Simulation summary

Compound & Space group & System & measured & Theory & Remark & Result \\
\hline
tetragonal SrHfO3 & I4/mcm & - & - & DFT (PBE) & - & effective mass of electrons 0.65 m_e \\
NbWS4 & Cm & - & - & DFT-LDA & - & N(E) within ~0.2 eV of EF 0.443 states/eV per atom \\
MgZnO2 & P3m1 & +2% (0001) biaxial strain & - & revPBE & - & mean atomic volume 12.8 Å³ per atom \\
Zn4TeSe3 & P-43m & P = 8 GPa & - & DFT-LDA & - & effective mass of electrons 0.09 m_e \\
Ge3Si5 & Pmm2 & - & - & AM05 & - & theoretical energy gap 0.34 eV \\
Mo2PtNiSi4 & Pm & - & - & DFT (PBE) & doubtful: it includes the strain energy of another functional's geometry & heat of formation -0.35 eV per atom \\
Ga2AlB2N5 & Imm2 & - & - & rVV10 & - & lowest zone-center optical phonon frequency (negative if imaginary) 151.8 cm^-1 \\
h-BN & P6_3/mmc & uniaxial strain ∥ [1-100]: +2%, transverse dimensions constant & - & GFN1-xTB (tight binding) & - & effective mass of electrons 0.72 m_e \\
Fe2Co2Au3 & I4mm & - & - & PET-OMat-S (machine-learned potential) & - & polycrystalline shear modulus in the Voigt-Reuss-Hill approximation 36.93 GPa; Young's modulus (Voigt–Reuss–Hill average) 102.3 GPa; elastic constant C11 188.5 GPa; elastic constant C12 119.3 GPa; elastic constant C13 138.8 GPa; elastic constant C33 168.2 GPa \\
hexagonal Ag2O & P-3m1 & +2% uniaxial strain along [11-20] & unstrained Ag2O (Pn-3m): volume 17.98 Å³/atom (diffraction) & DFT (PBE) & - & mean atomic volume 14.8 Å³ per atom \\
CoIr2Si6 & I4/mmm & - & - & PET-OMat-S (machine-learned potential) & - & mean atomic volume 14.7 Å³ per atom \\
bct In & - & P = 1 GPa & In (I4/mmm) at ambient pressure: volume 26.02 Å³/atom (diffraction) & WC & - & mean atomic volume 25.3 Å³ per atom \\
rock salt TiN & - & - & - & r2SCAN meta-GGA & - & N(E) within ~0.2 eV of EF 0.409 states/eV per atom; average Fermi velocity 7.265 10⁵ m/s \\
Si3C2Ge & P3m1 & P = 20 GPa & - & DFT-LDA & - & N(E) within ~0.4 eV of EF 0.163 states/eV per atom \\
Heusler VFe2Al & - & -2% (110) biaxial strain & - & DFT (PBE) & - & energy relative to the unstrained structure 14.38 meV atom⁻¹; average of the two in-plane principal stresses (tension taken as positive) -10.06 GPa \\
NbMoReWS8 & Pmm2 & - & - & DFT (PBE) & - & N(E) within ~0.4 eV of EF 0.349 states/eV per atom \\